Relaxed structures from a DFT study of Pt on As's site in As2Te3 (C2/m)

They can include metastable forms and reference structures, such as a clean host or a free molecule. Learned potentials proposed many of the starting structures, and made any amorphous part.

A periodic cell (19 As, 1 Pt and 30 Te atoms, charge -1), relaxed in r2SCAN+rVV10 with forces of up to 0.18 eV/Å left:
50
Lattice="-0.8559 0 9.9521 7.3066 -10.0542 0.0239 7.3066 10.0542 0.0239" pbc="T T T"
Te 5.437 -6.059 0.346
Te 5.356 -1.895 0.266
Te 5.352 1.899 0.262
Te 5.433 6.063 0.347
Te 12.759 0.002 0.359
As 10.213 -4.021 1.391
As 2.859 -1.996 1.442
As 2.861 1.995 1.446
As 10.216 4.016 1.396
As 10.261 0.001 1.558
Te 7.463 -4.082 2.734
Te 7.491 -0.005 2.729
Te 7.46 4.075 2.726
Te 7.512 -8.026 2.784
Te 7.51 8.028 2.779
Te 3.748 -4.009 3.39
Te 3.686 -0.001 3.422
Te 3.752 4.007 3.391
Te 10.923 -2.033 3.471
Te 10.912 2.028 3.474
As 8.39 -2.043 4.228
As 1.205 0 4.22
As 8.37 2.037 4.227
As 8.575 -6.054 4.279
As 8.569 6.05 4.269
As 5.372 -2.102 5.59
As 5.39 2.1 5.582
As 12.37 0.001 5.703
As 5.267 -6.046 5.755
As 5.27 6.049 5.755
Te 10.101 -4.041 6.622
Te 10.1 4.043 6.623
Te 2.911 -1.88 6.722
Te 9.911 0.001 6.702
Te 2.913 1.879 6.729
Te 6.236 -8.111 7.138
Te 6.199 0.002 7.074
Te 6.235 8.11 7.141
Te 6.342 -4.001 7.199
Te 6.346 3.999 7.197
Pt 3.614 -0.003 8.504
As 3.636 4.036 8.547
As 3.635 -4.038 8.552
As 10.892 -1.983 8.599
As 10.895 1.98 8.595
Te 8.414 -6.055 9.61
Te 8.409 6.049 9.613
Te 8.399 -1.996 9.696
Te 1.097 0.001 9.666
Te 8.4 1.991 9.695

A periodic cell (19 As, 1 Pt and 30 Te atoms, charge -1), relaxed in r2SCAN+rVV10 with forces of up to 0.11 eV/Å left:
50
Lattice="-0.8559 0 9.9521 7.3066 -10.0542 0.0239 7.3066 10.0542 0.0239" pbc="T T T"
Te 5.349 -1.897 0.214
Te 5.291 -6.031 0.366
Te 5.523 1.997 0.423
Te 12.61 0.007 0.494
Te 5.42 6.096 0.45
As 10.152 -3.975 1.368
As 2.883 -1.942 1.419
As 10.07 0.025 1.446
As 3.018 2.075 1.498
As 10.045 4.067 1.462
Te 7.387 -4.066 2.608
Te 7.518 -8.022 2.678
Te 7.306 0.016 2.655
Te 7.411 4.085 2.784
Te 7.548 8.054 2.916
Te 3.791 -4.097 3.316
Te 3.69 0.034 3.431
Te 10.819 1.961 3.386
Te 3.674 4.07 3.415
Te 10.766 -2.046 3.485
As 8.252 -2.029 4.13
As 8.471 -6.043 4.194
As 1.203 0.095 4.231
As 8.318 2.038 4.183
As 8.74 6.201 4.459
As 5.168 -2.326 5.538
As 5.43 2.178 5.717
As 5.301 -6.183 5.814
As 12.709 -0.025 5.862
As 5.555 6.061 5.912
Te 2.762 -2.043 6.478
Te 10.346 -4.062 6.607
Te 10.208 -0.05 6.596
Te 10.1 3.924 6.612
Te 2.983 1.936 6.744
Te 5.989 0.015 7.138
Te 6.253 -4.085 7.176
Te 6.293 -8.08 7.371
Te 6.47 4.033 7.363
Te 6.418 8.139 7.421
As 3.54 -4.119 8.55
Pt 3.747 0.093 8.513
As 10.922 -1.991 8.616
As 10.798 1.944 8.624
As 3.717 4.114 8.617
Te 8.379 -2.078 9.54
Te 8.472 -6.066 9.586
Te 1.328 0.04 9.601
Te 8.271 1.916 9.599
Te 8.334 6.063 9.651

A periodic cell (39 As, 1 Pt and 60 Te atoms, charge -1), relaxed in r2SCAN+rVV10:
100
Lattice="-14.6132 0 -0.0479 -6.4507 10.0542 -9.9761 -6.4507 -10.0542 -9.9761" pbc="T T T"
Te -14.825 0.005 -19.624
As -17.361 0.002 -18.559
Te -19.974 -0.008 -17.071
Te -12.674 2.023 -17.098
Te -12.594 -1.99 -16.957
Te -23.735 0.012 -16.666
Te -16.428 -2.016 -16.633
Te -16.452 2.009 -16.639
As -18.852 -2.011 -15.581
As -18.887 2.032 -15.611
As -11.632 4.037 -15.614
As -11.538 0.062 -15.538
As -11.372 -3.827 -15.296
As -22.438 -2.096 -14.547
As -22.358 2.064 -14.473
As -15.096 -4.063 -14.395
As -15.096 -0.025 -14.344
As -15.109 3.988 -14.34
Te -10.269 -6.083 -13.382
Te -17.526 -4.046 -13.376
Te -10.24 -1.976 -13.433
Te -17.544 -0.017 -13.34
Te -17.551 3.998 -13.338
Te -10.215 5.995 -13.31
Te -10.105 1.904 -13.225
Te -21.37 -4.034 -12.952
Te -14.033 -6.067 -12.879
Te -14.02 -2.029 -12.852
Te -21.272 4.018 -12.892
Te -21.603 -0.017 -12.835
Te -14.018 1.971 -12.836
Te -14.035 5.992 -12.843
Pt -9.268 0.062 -11.467
As -9.345 -8.092 -11.398
As -16.639 -6.063 -11.421
As -9.341 -4.056 -11.409
As -16.655 -2.023 -11.419
As -16.646 2.011 -11.36
As -16.655 5.969 -11.358
As -9.347 7.987 -11.402
As -9.235 4.016 -11.289
Te -19.184 -6.062 -10.355
Te -19.196 -2.066 -10.364
Te -11.694 0 -10.357
Te -11.881 -8.062 -10.313
Te -11.888 -4.02 -10.323
Te -19.202 1.957 -10.346
Te -11.814 3.985 -10.303
Te -19.203 6.021 -10.309
Te -11.874 8.009 -10.305
Te -8.455 -1.887 -9.839
Te -15.678 -8.062 -9.692
Te -8.375 -5.984 -9.694
Te -15.678 -4.043 -9.691
Te -15.672 -0.015 -9.673
Te -15.677 8.024 -9.678
Te -8.307 2.062 -9.572
Te -15.693 4.006 -9.646
Te -8.321 6.055 -9.624
As -18.225 -8.034 -8.62
As -10.915 -6.024 -8.593
As -18.216 -3.99 -8.631
As -10.926 -2.001 -8.598
As -18.233 0.03 -8.594
As -10.845 2.008 -8.557
As -10.884 6.028 -8.563
As -18.23 8.058 -8.571
As -18.338 4.033 -8.523
Te -13.512 -6.028 -7.145
Te -6.244 -4.006 -7.136
Te -13.522 -2.009 -7.125
Te -6.24 -0.048 -7.13
Te -13.492 2.001 -7.108
Te -6.203 4.015 -7.082
Te -13.467 6.021 -7.126
Te -17.315 -2.047 -6.658
Te -17.345 1.982 -6.687
Te -17.258 6.002 -6.655
Te -17.329 -6.056 -6.619
Te -9.971 -4.051 -6.645
Te -9.964 -0.037 -6.64
Te -9.953 4.002 -6.633
As -12.418 -4.007 -5.644
As -5.158 -2.004 -5.625
As -12.408 -0.001 -5.619
As -5.189 2.07 -5.625
As -12.395 4.011 -5.601
As -15.943 -4.033 -4.407
As -8.673 -2.068 -4.38
As -15.966 -0.043 -4.404
As -8.66 1.961 -4.406
As -15.986 3.961 -4.44
Te -11.111 -2.041 -3.377
Te -11.099 1.976 -3.394
Te -3.79 -0.021 -3.346
Te -14.876 -2.029 -2.896
Te -7.6 -0.045 -2.879
Te -14.906 1.969 -2.902
As -10.192 -0.05 -1.439
Te -12.734 -0.026 -0.341

A periodic cell (19 As, 1 Pt and 30 Te atoms, charge -1), relaxed in HSE06:
50
Lattice="-0.8559 0 9.9521 7.3066 -10.0542 0.0239 7.3066 10.0542 0.0239" pbc="T T T"
Te 5.411 1.925 0.094
Te 5.374 -1.897 0.162
Te 5.372 -6 0.306
Te 12.663 -0.005 0.311
Te 5.357 6.139 0.354
As 10.173 -4.02 1.329
As 2.909 -1.956 1.326
As 3.003 2.034 1.447
As 10.292 3.773 1.541
As 10.282 0.084 1.67
Te 7.733 -8.038 2.805
Te 7.504 -4.008 2.854
Te 7.537 0.032 2.919
Te 7.501 4.109 2.958
Te 7.655 8.093 2.958
Te 3.932 0.081 3.326
Te 11.154 2.025 3.332
Te 3.859 4.079 3.344
Te 3.88 -3.982 3.515
Te 11.017 -1.954 3.487
As 8.744 -6.054 4.298
As 8.558 -2.04 4.324
As 1.508 0.056 4.276
As 8.689 6.107 4.441
As 8.009 2.042 4.586
As 5.098 -2.282 5.377
As 5.606 2.086 5.484
As 4.985 -6.069 5.716
As 12.174 -0.022 5.713
As 5.096 6.072 5.68
Te 9.95 -4.018 6.61
Te 2.8 -1.86 6.573
Te 9.858 4.059 6.715
Te 9.78 0.047 6.778
Te 2.573 1.953 6.831
Te 6.157 -4.084 7.043
Te 6.01 -8.1 7.143
Te 6.02 0.045 7.091
Te 6.232 4.12 7.118
Te 6.08 8.114 7.109
Pt 3.66 0.014 8.355
As 3.506 3.934 8.409
As 3.501 -4.106 8.609
As 10.803 1.922 8.575
As 10.811 -2.021 8.679
Te 1.318 0.039 9.614
Te 8.408 -6.006 9.676
Te 8.345 -2.011 9.716
Te 8.361 6.177 9.662
Te 8.356 2.03 9.801

A periodic cell (19 As, 1 Pt and 30 Te atoms, charge -1, net moment 2 μB), relaxed in HSE06 with forces of up to 0.10 eV/Å left:
50
Lattice="-0.8559 0 9.9521 7.3066 -10.0542 0.0239 7.3066 10.0542 0.0239" pbc="T T T"
Te 5.334 1.901 0.164
Te 5.454 -2.015 0.349
Te 5.38 -6.083 0.409
Te 5.307 6.035 0.352
Te 12.594 0.007 0.46
As 2.976 -2.04 1.4
As 2.941 1.938 1.421
As 10.172 4.01 1.406
As 10.083 -4.039 1.457
As 10.09 0.005 1.472
Te 7.428 4.084 2.638
Te 7.355 0.025 2.674
Te 7.531 8.038 2.706
Te 7.481 -4.109 2.811
Te 7.588 -8.06 2.891
Te 3.678 -4.061 3.36
Te 10.816 -1.981 3.417
Te 3.706 -0.033 3.384
Te 3.805 4.068 3.355
Te 10.79 2.028 3.452
As 8.296 2.041 4.128
As 8.334 -2.034 4.165
As 1.244 -0.069 4.212
As 8.509 6.057 4.178
As 8.738 -6.197 4.418
As 5.182 2.267 5.55
As 5.362 -2.203 5.725
As 5.26 6.159 5.817
As 5.408 -6.084 5.87
As 12.616 0.009 5.868
Te 2.766 2.029 6.501
Te 10.088 -3.949 6.634
Te 10.15 0.03 6.644
Te 10.232 4.037 6.628
Te 2.946 -1.95 6.695
Te 5.948 0.049 7.075
Te 6.217 4.072 7.16
Te 6.312 -8.094 7.346
Te 6.368 -4.07 7.317
Te 6.244 8.091 7.348
Pt 3.684 -0.023 8.416
As 3.663 -4.098 8.614
As 10.851 1.989 8.621
As 3.52 4.122 8.558
As 10.816 -1.965 8.662
Te 1.321 0 9.608
Te 8.357 2.03 9.613
Te 8.444 6.035 9.603
Te 8.355 -6.05 9.672
Te 8.32 -1.986 9.672

A periodic cell (19 As, 1 Pt and 30 Te atoms, charge -1), relaxed in HSE06:
50
Lattice="-0.8559 0 9.9521 7.3066 -10.0542 0.0239 7.3066 10.0542 0.0239" pbc="T T T"
Te 5.255 1.908 0.146
Te 5.406 -6.082 0.445
Te 5.545 -2.073 0.441
Te 5.253 6.032 0.368
Te 12.617 -0.003 0.491
As 10.153 3.931 1.34
As 10.086 -0.02 1.412
As 2.829 1.895 1.379
As 3.064 -2.149 1.489
As 9.957 -4.026 1.558
Te 7.297 0.006 2.512
Te 7.376 4.062 2.553
Te 7.558 8.014 2.686
Te 7.427 -4.036 2.752
Te 7.582 -8.116 2.983
Te 3.759 -0.034 3.337
Te 3.644 -4.077 3.408
Te 10.747 -1.904 3.366
Te 3.777 4.123 3.352
Te 10.721 2.044 3.482
As 8.21 2.014 4.043
As 8.242 -1.963 4.111
As 1.308 -0.134 4.241
As 8.446 6.008 4.165
As 8.797 -6.318 4.558
As 5.034 2.235 5.429
As 5.292 -2.104 5.7
As 5.222 6.185 5.783
As 5.627 -6.048 5.95
As 12.865 0.025 5.97
Te 2.626 2.063 6.392
Te 10.048 -3.858 6.614
Te 10.352 0.067 6.579
Te 10.428 4.056 6.58
Te 2.887 -1.941 6.767
Te 6.144 4.044 7.037
Te 5.82 0.047 7.138
Te 6.434 -3.931 7.332
Te 6.323 7.998 7.413
Te 6.516 -8.091 7.527
As 3.719 -4.137 8.63
As 10.81 -1.968 8.623
Pt 3.666 -0.144 8.562
As 10.962 1.973 8.62
As 3.465 4.176 8.627
Te 8.433 2.101 9.478
Te 8.301 -1.882 9.581
Te 1.234 -0.035 9.63
Te 8.504 6.034 9.602
Te 8.289 -6.006 9.715

A periodic cell (19 As, 1 Pt and 30 Te atoms, charge -1), relaxed in DD-RSH-CAM:
50
Lattice="-0.8559 0 9.9521 7.3066 -10.0542 0.0239 7.3066 10.0542 0.0239" pbc="T T T"
Te 5.426 1.928 0.091
Te 5.395 -1.905 0.164
Te 5.373 -6.008 0.311
Te 12.683 0.005 0.308
Te 5.376 6.132 0.333
As 10.182 -4.017 1.347
As 2.91 -1.961 1.354
As 2.988 2.042 1.435
As 10.257 3.807 1.543
As 10.255 0.087 1.64
Te 7.752 -8.049 2.847
Te 7.529 -4.017 2.877
Te 7.561 0.006 2.922
Te 7.502 4.106 2.942
Te 7.687 8.109 2.979
Te 4.003 0.068 3.314
Te 11.15 2.035 3.353
Te 3.893 4.07 3.359
Te 3.898 -3.994 3.492
Te 11.071 -1.967 3.467
As 8.773 -6.066 4.348
As 1.58 0.061 4.327
As 8.614 -2.06 4.355
As 8.71 6.1 4.456
As 8.038 2.035 4.577
As 5.097 -2.243 5.383
As 5.586 2.069 5.464
As 5.041 6.077 5.638
As 4.94 -6.062 5.665
As 12.123 -0.013 5.666
Te 9.896 -4.014 6.626
Te 2.771 -1.872 6.577
Te 9.815 4.054 6.711
Te 9.731 0.042 6.778
Te 2.54 1.952 6.83
Te 6.131 -4.081 7.042
Te 5.992 -8.091 7.105
Te 6.01 0.024 7.088
Te 6.208 4.127 7.096
Te 6.044 8.119 7.08
Pt 3.651 0.011 8.36
As 3.54 3.956 8.423
As 3.515 -4.095 8.605
As 10.823 1.943 8.581
As 10.817 -1.999 8.655
Te 1.296 0.037 9.623
Te 8.405 -6.014 9.679
Te 8.333 -2 9.735
Te 8.349 6.163 9.684
Te 8.342 2.024 9.803

A periodic cell (19 As, 1 Pt and 30 Te atoms, charge -1, net moment 2 μB), relaxed in DD-RSH-CAM:
50
Lattice="-0.8559 0 9.9521 7.3066 -10.0542 0.0239 7.3066 10.0542 0.0239" pbc="T T T"
Te 5.299 1.91 0.171
Te 5.304 6.004 0.346
Te 5.411 -6.087 0.442
Te 5.462 -2.017 0.37
Te 12.685 -0.005 0.506
As 10.019 -3.967 1.405
As 2.939 -2.065 1.438
As 2.885 1.979 1.433
As 10.172 4 1.416
As 10.148 0.033 1.468
Te 7.339 0.03 2.553
Te 7.4 4.066 2.611
Te 7.408 -4.06 2.717
Te 7.543 8.051 2.76
Te 7.581 -8.063 2.96
Te 3.796 4.091 3.343
Te 3.667 -4.093 3.409
Te 10.782 -1.979 3.428
Te 3.771 -0.028 3.361
Te 10.767 2.005 3.497
As 8.259 -2 4.104
As 8.241 2.015 4.106
As 8.48 6.039 4.219
As 1.32 -0.05 4.294
As 8.749 -6.191 4.482
As 5.029 2.163 5.429
As 5.277 -2.167 5.676
As 5.292 6.1 5.806
As 5.518 -6.072 5.915
As 12.813 -0.012 5.926
Te 2.566 2.056 6.42
Te 10.104 -3.917 6.619
Te 10.307 0.017 6.606
Te 10.32 3.997 6.632
Te 2.86 -1.96 6.715
Te 5.831 0.123 7.077
Te 6.16 3.927 7.091
Te 6.382 -3.955 7.313
Te 6.426 -8.072 7.439
Te 6.339 8.001 7.39
Pt 3.605 -0.015 8.448
As 10.906 -1.942 8.639
As 10.918 1.993 8.61
As 3.511 4.141 8.556
As 3.709 -4.093 8.65
Te 8.36 -1.942 9.604
Te 1.249 -0.023 9.649
Te 8.394 2.015 9.57
Te 8.452 6.004 9.617
Te 8.305 -6.023 9.659

A periodic cell (19 As, 1 Pt and 30 Te atoms, charge -1), relaxed in DD-RSH-CAM:
50
Lattice="-0.8559 0 9.9521 7.3066 -10.0542 0.0239 7.3066 10.0542 0.0239" pbc="T T T"
Te 5.241 1.897 0.146
Te 5.437 -6.091 0.434
Te 5.533 -2.065 0.438
Te 5.282 6.012 0.366
Te 12.645 -0.004 0.499
As 10.102 -0.004 1.428
As 2.817 1.939 1.41
As 10.174 3.945 1.378
As 9.981 -4.006 1.498
As 3.006 -2.106 1.467
Te 7.312 -0.006 2.531
Te 7.402 4.052 2.565
Te 7.428 -4.058 2.742
Te 7.566 8.023 2.719
Te 7.561 -8.083 2.973
Te 3.793 4.107 3.339
Te 3.661 -4.08 3.42
Te 10.772 -1.941 3.379
Te 3.767 -0.022 3.355
Te 10.745 2.014 3.5
As 8.259 -1.995 4.129
As 8.22 2 4.079
As 8.473 6.01 4.213
As 1.301 -0.088 4.273
As 8.778 -6.255 4.536
As 5.005 2.213 5.391
As 5.241 -2.087 5.677
As 5.262 6.157 5.794
As 5.601 -6.03 5.918
As 12.873 -0.003 5.948
Te 2.589 2.071 6.395
Te 10.069 -3.882 6.605
Te 10.354 0.038 6.569
Te 10.398 4.039 6.59
Te 2.828 -1.951 6.745
Te 5.796 0.048 7.145
Te 6.146 3.997 7.054
Te 6.413 -3.916 7.319
Te 6.349 7.991 7.435
Te 6.494 -8.077 7.489
Pt 3.596 -0.1 8.509
As 10.847 -1.953 8.64
As 10.965 2.002 8.585
As 3.498 4.154 8.585
As 3.739 -4.108 8.657
Te 8.431 2.087 9.495
Te 8.314 -1.889 9.574
Te 8.483 6.018 9.618
Te 8.293 -6.019 9.679
Te 1.214 -0.034 9.659

A periodic cell (20 As and 30 Te atoms), relaxed in HSE06:
50
Lattice="-0.8559 0 9.9521 7.3066 -10.0542 0.0239 7.3066 10.0542 0.0239" pbc="T T T"
Te 5.434 -2.028 0.33
Te 5.379 2.042 0.293
Te 5.425 -6.029 0.405
Te 5.323 6.067 0.385
Te 12.688 0.026 0.474
As 2.923 -2.128 1.405
As 10.161 0.022 1.447
As 2.93 1.941 1.408
As 10.206 3.969 1.377
As 10.041 -3.983 1.55
Te 7.392 0.049 2.565
Te 7.435 4.071 2.563
Te 7.562 8.038 2.725
Te 7.521 -4.053 2.848
Te 7.62 -8.082 2.958
Te 3.771 -0.033 3.328
Te 3.637 -4.044 3.355
Te 10.82 -1.914 3.433
Te 10.804 2.053 3.445
Te 3.782 4.088 3.371
As 8.29 2.051 4.08
As 8.459 5.989 4.142
As 8.317 -1.929 4.153
As 1.342 -0.078 4.269
As 8.778 -6.258 4.511
As 5.096 2.084 5.653
As 5.305 -2.012 5.772
As 5.256 6.081 5.791
As 5.544 -6.04 5.895
As 12.808 0.011 5.934
Te 2.618 2.064 6.488
Te 2.841 -2.054 6.608
Te 10.309 0.06 6.599
Te 10.34 4.014 6.57
Te 10.1 -3.913 6.654
Te 6.197 0.097 7.125
Te 6.193 4.015 7.162
Te 6.384 -3.956 7.33
Te 6.462 -8.044 7.444
Te 6.351 8.006 7.357
As 3.632 -4.135 8.529
As 10.878 -1.988 8.644
As 3.605 -0.142 8.62
As 10.968 1.962 8.62
As 3.51 4.154 8.648
Te 8.373 -1.937 9.635
Te 8.445 2.035 9.56
Te 8.439 6 9.582
Te 1.109 -0.015 9.669
Te 8.34 -5.992 9.75

A periodic cell (19 As, 1 Pt and 30 Te atoms, charge +1), relaxed in HSE06 with forces of up to 0.16 eV/Å left:
50
Lattice="-0.8559 0 9.9521 7.3066 -10.0542 0.0239 7.3066 10.0542 0.0239" pbc="T T T"
Te 5.329 -1.883 0.231
Te 5.33 1.883 0.232
Te 5.403 -6.014 0.363
Te 12.736 0.001 0.416
Te 5.407 6.014 0.358
As 10.206 -3.953 1.389
As 10.201 3.959 1.39
As 2.892 -2.018 1.452
As 10.268 0.004 1.485
As 2.896 2.018 1.453
Te 7.484 -4.029 2.714
Te 7.485 -0.003 2.684
Te 7.476 4.026 2.71
Te 7.539 -8.029 2.783
Te 7.536 8.029 2.781
Te 3.723 -4.034 3.442
Te 3.672 -0.005 3.398
Te 10.926 -2.019 3.466
Te 10.921 2.018 3.466
Te 3.729 4.026 3.452
As 8.437 -2.011 4.176
As 1.211 -0.002 4.22
As 8.43 2.008 4.175
As 8.558 -6.056 4.266
As 8.554 6.051 4.259
As 5.103 -2.143 5.549
As 5.097 2.141 5.541
As 5.259 -6.061 5.786
As 12.632 0.001 5.84
As 5.251 6.062 5.782
Te 10.112 -3.998 6.69
Te 2.744 -1.926 6.689
Te 10.194 0 6.699
Te 2.74 1.922 6.687
Te 10.119 3.997 6.688
Te 5.84 -0.005 7.109
Te 6.228 3.991 7.141
Te 6.231 -3.992 7.151
Te 6.281 -8.034 7.295
Te 6.28 8.033 7.292
Pt 3.558 0 8.43
As 3.597 -4.094 8.589
As 10.944 -1.981 8.602
As 10.945 1.985 8.604
As 3.598 4.094 8.589
Te 8.416 -6.013 9.675
Te 8.456 -1.984 9.677
Te 1.218 0 9.686
Te 8.455 1.978 9.674
Te 8.412 6.009 9.67

A periodic cell (19 As, 1 Pt and 30 Te atoms, charge -1), relaxed in HSE06:
50
Lattice="-0.8559 0 9.9521 7.3066 -10.0542 0.0239 7.3066 10.0542 0.0239" pbc="T T T"
Te 5.426 1.921 0.047
Te 5.374 -1.883 0.127
Te 5.364 -5.992 0.294
Te 12.637 -0.01 0.311
Te 5.365 6.139 0.348
As 10.183 -4.026 1.321
As 2.921 -1.957 1.303
As 3.041 2.037 1.446
As 10.303 3.755 1.534
As 10.266 0.079 1.677
Te 7.8 -8.046 2.802
Te 7.529 -4.007 2.867
Te 7.544 0.046 2.921
Te 7.506 4.116 2.983
Te 7.692 8.109 2.979
Te 3.991 0.08 3.302
Te 11.186 2.021 3.317
Te 3.883 4.095 3.347
Te 3.891 -3.984 3.526
Te 11.013 -1.946 3.485
As 8.776 -6.058 4.298
As 8.559 -2.039 4.333
As 1.577 0.061 4.279
As 8.7 6.109 4.452
As 7.989 2.053 4.596
As 5.079 -2.321 5.355
As 5.593 2.091 5.479
As 4.946 -6.099 5.734
As 12.152 -0.02 5.734
As 5.062 6.079 5.678
Te 9.919 -4.01 6.612
Te 2.797 -1.88 6.553
Te 9.824 4.059 6.732
Te 9.76 0.051 6.8
Te 2.56 1.965 6.828
Te 6.135 -4.114 7.029
Te 6.032 0.084 7.096
Te 6.207 4.135 7.102
Te 6.055 8.114 7.11
Te 5.981 -8.108 7.169
Pt 3.659 0.017 8.321
As 3.502 3.937 8.406
As 3.493 -4.107 8.606
As 10.767 1.902 8.579
As 10.796 -2.025 8.694
Te 1.34 0.047 9.629
Te 8.415 -6.011 9.687
Te 8.332 -2.016 9.734
Te 8.354 6.19 9.662
Te 8.325 2.028 9.814

A periodic cell (19 As, 1 Pt and 30 Te atoms, charge -1, atomic moments summing to 1.2 μB), relaxed in HSE06 with forces of up to 0.11 eV/Å left:
50
Lattice="-0.8559 0 9.9521 7.3066 -10.0542 0.0239 7.3066 10.0542 0.0239" pbc="T T T"
Te 5.286 1.905 0.14
Te 5.448 -2.01 0.344
Te 5.394 -6.082 0.444
Te 5.278 6.024 0.376
Te 12.621 -0.002 0.498
As 2.965 -2.066 1.411
As 2.902 1.928 1.405
As 10.178 4.001 1.417
As 10.014 -4.019 1.485
As 10.109 0.015 1.46
Te 7.333 0.044 2.559
Te 7.403 4.067 2.577
Te 7.416 -4.036 2.727
Te 7.532 8.042 2.714
Te 7.585 -8.104 2.951
Te 3.744 -0.035 3.332
Te 3.769 4.092 3.309
Te 3.648 -4.083 3.366
Te 10.758 -1.969 3.418
Te 10.754 2.019 3.473
As 8.255 -1.986 4.099
As 8.247 2.033 4.073
As 1.308 -0.095 4.242
As 8.473 6.033 4.155
As 8.763 -6.257 4.463
As 5.125 2.261 5.521
As 5.345 -2.231 5.725
As 5.499 -6.104 5.937
As 12.78 -0.005 5.947
As 5.282 6.179 5.851
Te 2.673 2.051 6.435
Te 10.099 -3.902 6.636
Te 10.292 0.032 6.627
Te 10.312 4.005 6.633
Te 2.931 -1.971 6.7
Te 5.877 0.116 7.047
Te 6.173 4.05 7.15
Te 6.392 -4.034 7.345
Te 6.415 -8.09 7.444
Te 6.325 8.044 7.422
Pt 3.648 -0.028 8.411
As 3.695 -4.121 8.644
As 10.893 1.985 8.623
As 3.48 4.181 8.59
As 10.836 -1.95 8.667
Te 8.337 -1.937 9.626
Te 1.292 -0.029 9.608
Te 8.4 2.021 9.577
Te 8.465 6.005 9.606
Te 8.308 -6.021 9.685

A periodic cell (19 As, 1 Pt and 30 Te atoms, charge +1), relaxed in DD-RSH-CAM with forces of up to 0.23 eV/Å left:
50
Lattice="-0.8559 0 9.9521 7.3066 -10.0542 0.0239 7.3066 10.0542 0.0239" pbc="T T T"
Te 5.344 -1.881 0.211
Te 5.343 1.881 0.208
Te 5.423 -6.009 0.358
Te 12.764 0.001 0.423
Te 5.426 6.009 0.352
As 10.21 -3.944 1.384
As 2.89 -2.025 1.449
As 10.206 3.949 1.386
As 10.277 0.003 1.482
As 2.896 2.025 1.453
Te 7.505 -4.023 2.72
Te 7.51 -0.003 2.685
Te 7.498 4.019 2.715
Te 7.584 -8.029 2.833
Te 7.579 8.03 2.83
Te 3.758 -4.045 3.444
Te 3.733 -0.005 3.4
Te 10.946 -2.015 3.476
Te 10.943 2.015 3.475
Te 3.767 4.04 3.456
As 8.453 -2.011 4.192
As 8.448 2.007 4.189
As 8.6 -6.048 4.305
As 1.277 -0.002 4.273
As 8.595 6.043 4.295
As 5.035 -2.129 5.497
As 5.025 2.13 5.484
As 5.214 -6.056 5.761
As 12.635 0 5.826
As 5.207 6.057 5.756
Te 10.075 -3.986 6.705
Te 2.683 -1.942 6.679
Te 10.202 0.001 6.702
Te 2.679 1.937 6.679
Te 10.081 3.986 6.705
Te 6.186 -3.976 7.11
Te 5.781 -0.002 7.081
Te 6.181 3.974 7.097
Te 6.269 -8.02 7.283
Te 6.268 8.02 7.28
Pt 3.513 -0.003 8.429
As 3.606 -4.091 8.584
As 10.969 -1.978 8.605
As 10.969 1.981 8.607
As 3.605 4.092 8.582
Te 8.408 -6.013 9.69
Te 8.457 -1.974 9.681
Te 1.175 0.002 9.714
Te 8.456 1.968 9.677
Te 8.406 6.008 9.685

A periodic cell (19 As, 1 Pt and 30 Te atoms, charge -1), relaxed in DD-RSH-CAM:
50
Lattice="-0.8559 0 9.9521 7.3066 -10.0542 0.0239 7.3066 10.0542 0.0239" pbc="T T T"
Te 5.388 -1.899 0.14
Te 5.427 1.931 0.054
Te 5.358 -6.005 0.296
Te 12.658 0 0.304
Te 5.378 6.139 0.321
As 10.199 -4.022 1.341
As 2.923 -1.956 1.346
As 3.019 2.049 1.438
As 10.274 3.787 1.548
As 10.251 0.086 1.641
Te 7.811 -8.058 2.847
Te 7.556 -4.016 2.888
Te 7.575 0.018 2.929
Te 7.519 4.108 2.957
Te 7.723 8.124 2.991
Te 4.05 0.069 3.29
Te 11.189 2.022 3.323
Te 3.917 4.081 3.353
Te 3.907 -3.994 3.499
Te 11.079 -1.96 3.455
As 8.813 -6.068 4.339
As 1.648 0.063 4.322
As 8.634 -2.061 4.355
As 8.728 6.102 4.453
As 8.005 2.045 4.59
As 5.08 -2.271 5.376
As 5.59 2.07 5.455
As 5.003 6.081 5.641
As 4.89 -6.077 5.688
As 12.088 -0.015 5.692
Te 9.87 -4.009 6.631
Te 2.77 -1.892 6.562
Te 9.78 4.056 6.734
Te 9.708 0.046 6.802
Te 2.53 1.966 6.828
Te 6.112 -4.106 7.033
Te 5.954 -8.091 7.121
Te 6.016 0.048 7.093
Te 6.18 4.133 7.081
Te 6.015 8.118 7.078
Pt 3.643 0.012 8.333
As 3.525 3.954 8.415
As 3.498 -4.095 8.609
As 10.79 1.932 8.582
As 10.797 -2 8.667
Te 1.318 0.04 9.644
Te 8.414 -6.015 9.694
Te 8.329 -2.015 9.745
Te 8.348 6.182 9.691
Te 8.323 2.025 9.822

A periodic cell (19 As, 1 Pt and 30 Te atoms, charge -1, atomic moments summing to 1.4 μB), relaxed in DD-RSH-CAM:
50
Lattice="-0.8559 0 9.9521 7.3066 -10.0542 0.0239 7.3066 10.0542 0.0239" pbc="T T T"
Te 5.341 1.905 0.173
Te 5.311 6.026 0.341
Te 5.389 -6.083 0.407
Te 5.469 -2.02 0.354
Te 12.606 0.005 0.473
As 10.073 -4.021 1.441
As 2.969 -2.05 1.408
As 2.93 1.948 1.423
As 10.168 4.009 1.401
As 10.089 0.013 1.472
Te 7.362 0.022 2.644
Te 7.429 4.085 2.624
Te 7.542 8.048 2.71
Te 7.48 -4.115 2.792
Te 7.6 -8.055 2.899
Te 3.825 4.069 3.346
Te 3.683 -4.074 3.358
Te 10.818 -1.984 3.418
Te 3.727 -0.039 3.372
Te 10.785 2.03 3.458
As 8.285 2.037 4.12
As 8.327 -2.036 4.154
As 1.266 -0.063 4.226
As 8.51 6.061 4.187
As 8.757 -6.195 4.43
As 5.144 2.25 5.533
As 5.342 -2.197 5.718
As 5.252 6.149 5.818
As 5.418 -6.082 5.879
As 12.632 0.005 5.88
Te 2.708 2.039 6.491
Te 10.08 -3.948 6.645
Te 10.163 0.028 6.646
Te 10.24 4.034 6.634
Te 2.918 -1.952 6.71
Te 5.921 0.065 7.069
Te 6.204 4.048 7.151
Te 6.36 -4.052 7.324
Te 6.316 -8.09 7.371
Te 6.244 8.077 7.361
Pt 3.682 -0.006 8.423
As 3.676 -4.093 8.621
As 10.865 1.989 8.623
As 3.525 4.11 8.556
As 10.835 -1.959 8.659
Te 1.317 -0.01 9.611
Te 8.36 2.023 9.607
Te 8.446 6.034 9.603
Te 8.345 -6.048 9.668
Te 8.323 -1.972 9.664
